DFT results

Calculations on carbon dioxide (#62) (under 1 GPa pressure) with DFT (LDA) (remark: doubtful: the pseudopotential, basis or grid may have caused an error) yield a calculated lowest direct band-gap energy E$_{dir}$ of 7.209 eV. Calculations on HfRhP (#62) (+1.5% biaxial strain parallel to (001)) with r²SCAN+SOC yield an average volume per atom of 15 Å³/atom. Calculations on AgZn$_{5}$ (#65) with PET-OMat-S (machine-learned potential) yield an E$_{f}$ of 0.0 eV atom⁻¹. With MACE-MPA-0 (machine-learned potential), we obtain for TiSnSe$_{4}$O$_{12}$ (#2) an incompressibility of 36 GPa. Calculations on Ti$_{4}$InN$_{3}$ (#194) with DFT-r2SCAN yield an incompressibility of 202 GPa. Calculations on Fe$_{2}$Co$_{5}$Ni (#139) (uniaxially strained by -3% along [001]) with DFT (LDA) yield a DOS within ~0.2 eV of E$_{F}$ of 1.325 states/eV per atom, a degree of spin polarisation around E$_{F}$ of -15.59 %, a maximum site-projected spin moment of 2.300 μB, a MAE (positive for easy axis) of -0.040 meV/atom, a magneto-crystalline anisotropy energy (MAE) per volume (positive values favour an easy axis) of -0.628 MJ/m³ and a μ$_{orb}$ of the most magnetic element of 0.049 μB. With DFT-PBEsol, we obtain for indium monotelluride-I (-1.6% biaxial strain parallel to (100)) a calculated E$_{gap}$ of 0.0 eV. Experiment gives unstrained InTe (tetragonal TlSe-type, I4/mcm) a band gap of 0.4 eV (77 K, scanning tunnelling spectroscopy). Calculations on HfPb (#63) with DFT-HSE06 yield a DOS within ~0.4 eV of E$_{F}$ of 0.360 states/eV per atom and a maximum phonon frequency at Γ (simulation cell) of 155.8 1/cm. Calculations on TiMoCu4Ag2 (P-4m2) with DFT-HSE06 yield a calculated E$_{gap}$ of 0.0 eV. With DFT-PBEsol, we obtain for CoFe$_{7}$B$_{4}$ (#38) (under 9 GPa pressure) an a of 6.958 Å, a unit cell dimension b of 4.095 Å, a lattice parameter c of 6.991 Å, a density of 8.221 g/cc, an avg. NN distance r$_{NN}$ of 2.081 Å and a shortest center-to-vertex distance in the Fe coordination polyhedron of 2.105 Å. Calculations on LaY$_{5}$Sc$_{2}$O$_{12}$ (#1) (under 3 GPa pressure) with DFT-r2SCAN yield an average volume per atom of 14 Å³/atom. Calculations on Hf$_{5}$Au$_{3}$ (#123) with MACE-MPA-0 (machine-learned potential) yield a wavenumber of the lowest-lying optical phonon at the Brillouin zone centre (negative if imaginary) of 44.56 1/cm.